DFT results

DFT-PBEsol predicts that Ge1 O6 Si2 in C2, no. 5 has a lattice constant a of 8.657 Å, a lattice constant b of 4.920 Å, a lattice constant c of 5.501 Å, a density of 3.186 g/cm³, a mean distance to the nearest neighbour of 1.635 Å and a β of the conventional cell of 90.64 °.
DFT-PBE gives O2 P2 W1 Zr1 in Cm, no. 8 an energy of formation of -1.29 eV/atom.
DFT-PBEsol predicts that Hf2 O6 Pb1 Sr1 in Fm-3m, no. 225 has a volume of 13.8 Å³/atom.
DFT-PBE gives La3LuO4Cl4 in I4mm a volume of 19.2 Å³/atom.
DFT-PBE gives TaMo3C4 in Pm-3m (on the lattice of TaTi3C4) a mean distance to the nearest neighbour of 2.188 Å and a mean distance from the Mo site to its 6 nearest neighbours of 2.188 Å.
DFT-PBE gives Co9S8 in Fm-3m a density of states within about 0.4 eV of the Fermi level of 0.454 states/eV per atom.
LAK predicts that Cd5S4Se in R3m (remark: doubtful: it includes the strain energy of another functional's geometry) has an energy of formation of -0.89 eV/atom.
DFT-PBE gives V3PdCu3Mg in P4mm (+1.2% biaxial strain in the (001) plane) (remark: doubtful: the average over energy may be far from the value at the Fermi level itself, and can even change the other way) a density of states within about 0.2 eV of the Fermi level of 0.598 states/eV per atom.
Measurements on Au1 Rb1 (Pm-3m) find a = 4.098 Å (293 K, diffraction) and a density of 6.78 g/cm³ (CsCl type). DFT-PBE predicts that Au1 Rb1 in Pm-3m, no. 221 has a lattice constant a of 4.196 Å, a density of 6.348 g/cm³, a mean distance to the nearest neighbour of 3.634 Å, a shortest distance from Au to its first shell of neighbours of 3.634 Å and a longest distance from Au to its first shell of neighbours of 3.634 Å.
DFT-HSE06 gives Nb1 Ni1 O4 in P2/c, no. 13 a largest spin moment on one atom of 0.910 μB.
PET-OMAD-S (machine-learned potential) predicts that ZrSi2N4 in Pm (-1% uniaxial strain along [100]) has a volume of 12.0 Å³/atom.
DFT-r2SCAN predicts that Ge3 Hf3 N8 in Pm, no. 6 has a calculated smallest direct gap of 1.784 eV.
optB88-vdW gives Al6 Cu1 Ru2 in C2/m, no. 12 a lowest optical phonon at the zone centre (negative if imaginary) of 106.0 cm⁻¹.
r²SCAN+rVV10 gives Ga1 N5 Sc4 in C2/m, no. 12 a volume of 11.0 Å³/atom.
DFT-PBEsol gives a 2D slab of S6 V1 Y1 (in-plane ε_xx = ε_yy = +4.8%) a calculated band gap of 0.00 eV.
DFT-r2SCAN predicts that Au2 Hf1 in I4/mmm, no. 139 has a lowest optical phonon at the zone centre (negative if imaginary) of 93.20 cm⁻¹.
DFT-r2SCAN gives Al3 As1 N1 P1 in P3m1, no. 156 a density of 3.163 g/cm³, a mean distance to the nearest neighbour of 2.156 Å, a lattice constant a of 3.661 Å, a lattice constant c of 9.084 Å and a mean distance from the Al site to its first shell of neighbours of 2.244 Å.
DFT-PBEsol predicts that Cd1 La2 Mo1 O6 in R-3, no. 148 (biaxial ε_∥ = -2%, (0001) plane) has a strain normal to the (0001) plane of 2.285 %.
MACE-MPA-0 (machine-learned potential) gives Ir1 Pd1 Sc1 in Imma, no. 74 an energy of formation of -0.66 eV/atom.
rev-vdW-DF2 predicts that Cd1 O2 Sn1 in Cm, no. 8 has a mean electron mass of 1.19 m_e.
Measurements on Si0.5Ge0.5 (alloy, amorphous) find an optical gap of 1.45 eV (film, hydrogenated a-Si,Ge:H, about 50 at.% Ge, glow discharge, Tauc plot). GW (G₀W₀@PBE) gives zinc-blende SiGe in F-43m a calculated band gap of 1.03 eV.
DFT-PBE gives Co1 Cu1 Fe1 Pd1 in Pmmm, no. 47 a density of states within about 0.2 eV of the Fermi level of 0.791 states/eV per atom, a mean Fermi velocity of 3.108 10⁵ m/s, a spin polarisation near the Fermi level of -63.04 % and a largest spin moment on one atom of 2.888 μB.
Measurements on unstrained C1 Si1 (R3m) find a volume of 10.36 Å³/atom (diffraction). PET-OMAD-S (machine-learned potential) predicts that C1 Si1 in P3m1, no. 156 (biaxial ε_∥ = -1.5%, (10-10) plane) has a volume of 10.1 Å³/atom.
As measured, AlAs (zinc blende, F-43m) has a highest zone-centre phonon of 363 cm⁻¹ (Raman). RPBE+D3 gives wurtzite AlAs in P63mc (remark: without LO-TO splitting) a top optical phonon of 362 cm-1.
DFT-r2SCAN predicts that Ba1 O6 Pb1 Sn2 in P4/mmm, no. 123 (-3% uniaxial strain parallel to [110]) (remark: doubtful) has a hole mass (harmonic mean over directions) of 1.422 m_e.
DFT-PBEsol predicts that Ge2 Ni3 Pt1 Si2 in Pm, no. 6 (biaxial ε_∥ = +1.5%, (001) plane) has a longest distance from Si to its first shell of neighbours of 2.792 Å and a strain normal to the (001) plane of -1.638 %.
When unstrained ZnF2 (P42/mnm) is measured, the highest zone-centre phonon is 522 cm⁻¹ (polarized Raman scattering at room temperature). DFT-PBE predicts that rutile ZnF2 in P42/mnm (-3% uniaxial strain along [001]) (remark: without LO-TO splitting) has a top optical phonon of 485 cm-1.
DFT-r2SCAN predicts that C5 Pb1 Si4 in R3m, no. 160 ((0001) biaxial strain, ε_∥ = -3.6%, ε_⊥ = 0) has a calculated smallest direct gap of 0.484 eV.
DFT-PBEsol predicts that Br5 Cd1 I1 Rb2 Sn1 in Pmmm, no. 47 has a volume of 36.5 Å³/atom.
DFT (LDA) predicts that C1 Mo1 N1 Ti1 in P3m1, no. 156 (biaxial ε_∥ = -2.4%, (10-10) plane) (remark: doubtful: the k-mesh, or the interpolation on it, may be too coarse) has a density of states within about 0.2 eV of the Fermi level of 0.353 states/eV per atom.
DFT-PBEsol gives Fe1 Mn1 Ni1 in P3m1, no. 156 (-0.75% uniaxial strain parallel to [0001]) a calculated band gap of 0.00 eV.
DFT (LDA) predicts that Ge1 O6 Si1 W1 in P2, no. 3 has a calculated smallest direct gap of 0.793 eV.